When Co2CrNi [P4/mmm] is calculated with DFT (r2SCAN), the mean atomic volume is 11 Å^3/atom.

We ran DFT (r2SCAN) on Ca2MgPt3Al4 [P-4m2] and found that its mean atomic volume is 19 Å^3/atom.

We ran DFT (r2SCAN) on Bi2Pd5Sb2 [C2/m] and found that its mean atomic volume is 20 Å^3/atom.

We ran DFT (r2SCAN) on Co9Hf2La [R-3m] and found that its mean atomic volume is 14 Å^3/atom.

When AgCs3S2 [R-3c] is calculated with r2SCAN+rVV10, the mean atomic volume is 40 Å^3/atom.

We ran DFT (r2SCAN) on Sc3Ga3Al [C2/m] and found that its mean atomic volume is 19 Å^3/atom.

We ran DFT (r2SCAN) on Cr6Ge6Hf [Amm2] and found that its mean atomic volume is 15 Å^3/atom.

When AsCaIr2Si [P4/nmm] is calculated with DFT (r2SCAN), the mean atomic volume is 17 Å^3/atom.

When BaNiP [P2_1/c] is calculated with DFT (r2SCAN), the mean atomic volume is 22 Å^3/atom.

When HfK2Sc2Se6 [C2/m] is calculated with r2SCAN+rVV10, the mean atomic volume is 27 Å^3/atom.

When Cl6GePb2 [P2_1/c] is calculated with r2SCAN+rVV10, the mean atomic volume is 26 Å^3/atom.

When RaCaMgP2 [Cmc21] is calculated with r2SCAN+rVV10, the mean atomic volume is 27 Å^3/atom.

When BiBrTe [P6_3mc] is calculated with r2SCAN+rVV10, the mean atomic volume is 35 Å^3/atom.

We ran DFT (r2SCAN) on Y5CoIn2 [Pbam] and found that its mean atomic volume is 27 Å^3/atom.

When Ra2USe4 [Pbam] is calculated with r2SCAN+rVV10, the mean atomic volume is 35 Å^3/atom.

We ran DFT (r2SCAN) on Y3Ru2 [P63/m] and found that its mean atomic volume is 24 Å^3/atom.

When Fe3Si [P4/mmm] is calculated with DFT (r2SCAN), the mean atomic volume is 11 Å^3/atom. Measurements on Fe3Si (Fm-3m) find a volume of 11.34 Å³/atom (diffraction).

We ran DFT (r2SCAN) on BaGe6 [Cmcm] and found that its mean atomic volume is 23 Å^3/atom. In experiments on it, the volume is 22.73 Å³/atom (293 K, diffraction).

We ran DFT (r2SCAN) on BaCeO3 [Pm-3m] and found that its mean atomic volume is 18 Å^3/atom. When BaCeO3 (Pnma) is measured, the volume is 17.01 Å³/atom (diffraction).

When AlCuIrNb [F-43m] is calculated with DFT (r2SCAN), the mean atomic volume is 15 Å^3/atom.

We ran DFT (r2SCAN) on AmO12Sb5 [R-3m] and found that its mean atomic volume is 14 Å^3/atom.

We ran DFT (r2SCAN) on Ce4AsS3 [I4/mmm] and found that its mean atomic volume is 25 Å^3/atom.

When Ir2YZn3 [P6/mmm] is calculated with DFT (r2SCAN), the mean atomic volume is 17 Å^3/atom.

We ran DFT (r2SCAN) on As2LiNbO6 [C2] and found that its mean atomic volume is 14 Å^3/atom.

We ran DFT (r2SCAN) on LiSr8 [I4/mmm] and found that its mean atomic volume is 52 Å^3/atom.

We ran DFT (r2SCAN) on CuPd8Y3 [R3m] and found that its mean atomic volume is 18 Å^3/atom.

We ran DFT (r2SCAN) on Au2InSn3 [Ibam] and found that its mean atomic volume is 26 Å^3/atom.

When GaSn3Sr2 [Pmm2] is calculated with DFT (r2SCAN), the mean atomic volume is 31 Å^3/atom.

We ran DFT (r2SCAN) on Fe4Sb3 [C2/m] and found that its mean atomic volume is 18 Å^3/atom.

We ran r2SCAN+U on Ca2K3MoO6 [C2/m] and found that its mean atomic volume is 15 Å^3/atom.

We ran DFT (r2SCAN) on Au5MgSc4 [P4/mmm] and found that its mean atomic volume is 19 Å^3/atom.

When C15H13NO5S [P-1] is calculated with r2SCAN+rVV10, the mean atomic volume is 10 Å^3/atom.